First-principles data

Task: estimate the r²SCAN result for rhombohedral Co3Ga2Ge2 (R3m).
Answer: atomic volume 12.8 Å^3/atom

Q: What does PBE give for LiZr5Sn3 (P63/mcm)?
A: The atomic volume is 21.6 Å^3/atom.

Q: What does r2SCAN+rVV10 give for cubic KIn3Br4 (Pm-3m)?
A: The atomic volume is 35.0 Å^3/atom.

Task: estimate the r²SCAN result for tetragonal Na3PO4 (I-42m).
Answer: atomic volume 13.5 Å^3/atom

Q: What does r²SCAN give for orthorhombic Ca2PdPt2Be (Cmcm)?
A: The atomic volume is 17.4 Å^3/atom.

Task: estimate the r²SCAN result for cubic SrMoF6 (Fm-3m).
Answer: atomic volume 20.9 Å^3/atom

Q: What does PBEsol give for YHfSbO6 (P-1)?
A: The atomic volume is 12.1 Å^3/atom.

Task: estimate the r²SCAN result for Sr2Cd17 (R-3m).
Answer: atomic volume 23.4 Å^3/atom

Task: estimate the r2SCANh result for Na2PdH3 (Cmmm).
Answer: atomic volume 14.7 Å^3/atom

Q: What does r²SCAN give for cubic perovskite BaRuO3 (Pm-3m)?
A: The atomic volume is 12.9 Å^3/atom.
In experiments on BaRuO3 (R-3m), the volume is 13.78 Å³/atom (diffraction).

Q: What does r2SCAN+rVV10 give for tetragonal Sm3Mg2N5S2 (P4mm)?
A: The atomic volume is 17.0 Å^3/atom.

Task: estimate the r²SCAN result for tetragonal LiTl2VO4 (I-4).
Answer: atomic volume 15.9 Å^3/atom

Q: What does r²SCAN give for LuMg2NbN4 (C2/c)?
A: The atomic volume is 11.3 Å^3/atom.

Q: What does r²SCAN give for orthorhombic Mg2SbN3 (Aem2)?
A: The atomic volume is 14.2 Å^3/atom.

Q: What does r²SCAN give for osarsite (OsAsS) (P2_1/c)?
A: The atomic volume is 16.4 Å^3/atom.

Task: estimate the r2SCAN+rVV10 result for tetragonal LiYbF4 (I4_1/a).
Answer: atomic volume 11.4 Å^3/atom
Experiment gives it a volume of 11.63 Å³/atom (diffraction).

Q: What does PBEsol give for tetragonal Ca4Ag4Cd (I4/mmm)?
A: The atomic volume is 26.3 Å^3/atom.

Task: estimate the r2SCAN+rVV10 result for monoclinic NaLaLu2O5 (Cm).
Answer: atomic volume 14.9 Å^3/atom

Q: What does r2SCAN+rVV10 give for trigonal SrCa (P-3m1)?
A: The atomic volume is 49.0 Å^3/atom.

Task: estimate the r²SCAN result for CsCl-type YTl (Pm-3m) (without spin polarization).
Answer: atomic volume 27.0 Å^3/atom
Experimentally, YTl (Pm-3m) has a volume of 26.39 Å³/atom (diffraction).

Task: estimate the PBE result for trigonal NaBaPO4 (P3m1).
Answer: atomic volume 14.6 Å^3/atom

Task: estimate the r²SCAN result for tetragonal Ni7Pd (P4/mmm).
Answer: atomic volume 11.1 Å^3/atom

Q: What does PBEsol give for triclinic BiUTaO6 (P-1)?
A: The atomic volume is 13.2 Å^3/atom.

Task: estimate the r²SCAN result for orthorhombic SrGeN2 (Cmce).
Answer: atomic volume 15.1 Å^3/atom